Calculated properties

[r2SCAN] CsRbK2O4 in C2, #5: crystal density = 3.464 g/cm³, average distance from each atom to its closest neighbor = 2.114 Å, length of lattice vector a = 7.061 Å, lattice parameter b = 7.272 Å, c-axis lattice parameter = 6.784 Å, β (conventional cell) = 97.06 degrees
[r2SCAN] WVIr2 in P4/mmm, #123: crystal density = 17.99 g/cm³, average distance from each atom to its closest neighbor = 2.693 Å, length of lattice vector a = 2.750 Å, c-axis lattice parameter = 7.557 Å, average nearest-neighbor distance at the 12-coordinate W site = 2.750 Å
[r2SCAN] Sc2AlO in P63/mmc: crystal density = 3.530 g/cm³, average distance from each atom to its closest neighbor = 2.403 Å, length of lattice vector a = 3.190 Å, c-axis lattice parameter = 14.18 Å, average nearest-neighbor distance at the 6-coordinate O site = 2.221 Å
[HSE06] NaHTe in P21/m, #11: crystal density = 3.448 g/cm³, average distance from each atom to its closest neighbor = 2.051 Å, length of lattice vector a = 4.477 Å, lattice parameter b = 4.950 Å, c-axis lattice parameter = 6.730 Å, β (conventional cell) = 101.7 degrees
[r2SCAN] BaMg2Bi2O8 in R-3, #148: crystal density = 6.380 g/cm³, average distance from each atom to its closest neighbor = 2.089 Å, length of lattice vector a = 5.318 Å, c-axis lattice parameter = 23.34 Å, average nearest-neighbor distance at the 4-coordinate Bi site = 2.002 Å
[r2SCAN] Fe2InB2 in Cmmm, #65 (remark: not the ground state): crystal density = 7.946 g/cm³, average distance from each atom to its closest neighbor = 2.057 Å, length of lattice vector a = 2.952 Å, lattice parameter b = 12.06 Å, c-axis lattice parameter = 2.914 Å, average nearest-neighbor distance at the 2-coordinate In site = 2.555 Å
[r2SCAN] LiZrIrPb in F-43m: crystal density = 11.78 g/cm³, average distance from each atom to its closest neighbor = 2.835 Å, length of lattice vector a = 6.546 Å, average nearest-neighbor distance at the 8-coordinate Pb site = 2.835 Å
[r2SCAN] GaAl5P6 in P3m1, #156: crystal density = 2.635 g/cm³, average distance from each atom to its closest neighbor = 2.370 Å, length of lattice vector a = 3.871 Å, c-axis lattice parameter = 18.96 Å, average nearest-neighbor distance at the 4-coordinate P site = 2.371 Å
[PBEsol] Ba2Au2Ag2SnGe3 in C2, #5: crystal density = 8.803 g/cm³, average distance from each atom to its closest neighbor = 2.802 Å, length of lattice vector a = 6.574 Å, lattice parameter b = 10.69 Å, c-axis lattice parameter = 6.552 Å, β (conventional cell) = 90.19 degrees
[r2SCAN] stannite-type Cu2HgSnTe4: crystal density = 6.557 g/cm³, average distance from each atom to its closest neighbor = 2.644 Å, length of lattice vector a = 6.261 Å, c-axis lattice parameter = 12.36 Å, average nearest-neighbor distance at the 4-coordinate Sn site = 2.808 Å; vs observed: density = 6.81 g/cm³ (tetragonal, calculated from lattice parameters, X-ray diffraction), a = 6.19 Å
[r2SCAN] CaAuGe in P63/mmc, #194: crystal density = 7.716 g/cm³, average distance from each atom to its closest neighbor = 2.773 Å, length of lattice vector a = 4.412 Å, c-axis lattice parameter = 7.907 Å, average nearest-neighbor distance at the 3-coordinate Au site = 2.547 Å
[r2SCAN] Ti4C2AsP in P-6m2, #187: crystal density = 5.157 g/cm³, average distance from each atom to its closest neighbor = 2.269 Å, length of lattice vector a = 3.200 Å, c-axis lattice parameter = 11.66 Å, average nearest-neighbor distance at the 12-coordinate As site = 2.907 Å
[r2SCAN] caesium hexafluorotantalate (CsTaF6) in Fm-3m, #225: crystal density = 2.973 g/cm³, average distance from each atom to its closest neighbor = 2.046 Å, length of lattice vector a = 9.851 Å
[PBEsol] Na2MnSnSTe3 in Cm, #8: crystal density = 4.422 g/cm³, average distance from each atom to its closest neighbor = 2.599 Å, length of lattice vector a = 7.814 Å, lattice parameter b = 8.734 Å, c-axis lattice parameter = 7.300 Å, β (conventional cell) = 107.0 degrees
[r2SCAN] Hf6Al3C2N in C2/m, #12: crystal density = 10.16 g/cm³, average distance from each atom to its closest neighbor = 2.433 Å, length of lattice vector a = 5.608 Å, lattice parameter b = 9.713 Å, c-axis lattice parameter = 7.379 Å, β (conventional cell) = 104.7 degrees
[r2SCAN] CsInO2 in R-3m, #166: crystal density = 6.836 g/cm³, average distance from each atom to its closest neighbor = 2.443 Å, length of lattice vector a = 3.422 Å, c-axis lattice parameter = 20.11 Å, average nearest-neighbor distance at the 6-coordinate Cs site = 3.003 Å
[r2SCAN] Mo5PtAl2 in P-4m2, #115: crystal density = 9.928 g/cm³, average distance from each atom to its closest neighbor = 2.535 Å, length of lattice vector a = 4.883 Å, c-axis lattice parameter = 5.112 Å, average nearest-neighbor distance at the 14-coordinate Pt site = 2.883 Å
[r2SCAN] MgHf2C in R3m: crystal density = 8.953 g/cm³, average distance from each atom to its closest neighbor = 2.511 Å, length of lattice vector a = 3.278 Å, c-axis lattice parameter = 23.52 Å, minimum nearest-neighbour distance for Mg = 3.278 Å
[r2SCAN] Rb2CaThTe4 in P2/m, #10: crystal density = 4.984 g/cm³, average distance from each atom to its closest neighbor = 3.283 Å, length of lattice vector a = 8.011 Å, lattice parameter b = 4.674 Å, c-axis lattice parameter = 8.897 Å, β (conventional cell) = 107.6 degrees
[r2SCAN] HgMg3S2Te2 in P3m1: crystal density = 4.332 g/cm³, average distance from each atom to its closest neighbor = 2.577 Å, length of lattice vector a = 4.315 Å, c-axis lattice parameter = 14.10 Å, average nearest-neighbor distance at the 4-coordinate Mg site = 2.631 Å
[r2SCAN] Ti7InN2 in Fm-3m, #225: crystal density = 5.463 g/cm³, average distance from each atom to its closest neighbor = 2.259 Å, length of lattice vector a = 8.345 Å, average nearest-neighbor distance at the 12-coordinate In site = 2.950 Å
[r2SCAN] Y2LuInO in P4/mmm, #123: crystal density = 7.569 g/cm³, average distance from each atom to its closest neighbor = 2.545 Å, length of lattice vector a = 4.805 Å, c-axis lattice parameter = 4.595 Å, average nearest-neighbor distance at the 2-coordinate Lu site = 2.298 Å
[r2SCAN] Sn2C in I-4m2: crystal density = 6.302 g/cm³, average distance from each atom to its closest neighbor = 2.362 Å, length of lattice vector a = 3.487 Å, c-axis lattice parameter = 21.62 Å, avg. 1NN shell distance (Sn site) = 2.550 Å
[r2SCAN] Hf2Pt2ZnHg in P-1: crystal density = 15.66 g/cm³, average distance from each atom to its closest neighbor = 2.716 Å, mean interatomic distance between zinc and its 12 nearest neighbouring atoms = 2.920 Å, mean interatomic distance between mercury and its 12 nearest neighbouring atoms = 2.969 Å
[HSE06] ZnIn3PTeSe3 in P1, #1: crystal density = 5.173 g/cm³, average distance from each atom to its closest neighbor = 2.521 Å, length of lattice vector a = 5.920 Å, lattice parameter b = 7.153 Å, c-axis lattice parameter = 7.264 Å, mean interatomic distance between tellurium and its 3 nearest neighbouring atoms = 2.745 Å
[r2SCAN] SrCaAg2Ni2Si4 in C222, #21: crystal density = 5.399 g/cm³, average distance from each atom to its closest neighbor = 2.586 Å, length of lattice vector a = 5.943 Å, lattice parameter b = 9.934 Å, c-axis lattice parameter = 5.972 Å, average nearest-neighbor distance at the 4-coordinate Ni site = 2.465 Å
[r2SCAN] Sr2As2O2Te3 in C2/m, #12: crystal density = 5.304 g/cm³, average distance from each atom to its closest neighbor = 2.322 Å, length of lattice vector a = 13.94 Å, lattice parameter b = 4.118 Å, c-axis lattice parameter = 9.622 Å, β (conventional cell) = 123.0 degrees
[r2SCAN] K3MoO3F3 in R3, #146: crystal density = 3.103 g/cm³, average distance from each atom to its closest neighbor = 2.124 Å, length of lattice vector a = 6.230 Å, c-axis lattice parameter = 15.20 Å, average nearest-neighbor distance at the 6-coordinate K site = 2.703 Å
[r2SCAN] HfTa2Zr3N6 in P-6m2: crystal density = 10.87 g/cm³, average distance from each atom to its closest neighbor = 2.236 Å, length of lattice vector a = 3.089 Å, c-axis lattice parameter = 16.60 Å, average nearest-neighbor distance at the 6-coordinate Zr site = 2.278 Å
[r2SCAN] ordered Zr0.5Ti1.5N in Imma, #74: crystal density = 5.486 g/cm³, average distance from each atom to its closest neighbor = 2.105 Å, length of lattice vector a = 6.194 Å, lattice parameter b = 6.999 Å, c-axis lattice parameter = 7.341 Å, average nearest-neighbor distance at the 3-coordinate Zr site = 2.202 Å
[r2SCAN] IrNiPb4 in P4/mmm, #123: crystal density = 12.57 g/cm³, average distance from each atom to its closest neighbor = 2.839 Å, length of lattice vector a = 4.655 Å, c-axis lattice parameter = 6.581 Å, average nearest-neighbor distance at the 10-coordinate Pb site = 3.115 Å
[r2SCAN] HgRhNiIn in F-43m, #216: crystal density = 12.43 g/cm³, average distance from each atom to its closest neighbor = 2.745 Å, length of lattice vector a = 6.340 Å, average nearest-neighbor distance at the 8-coordinate Hg site = 2.745 Å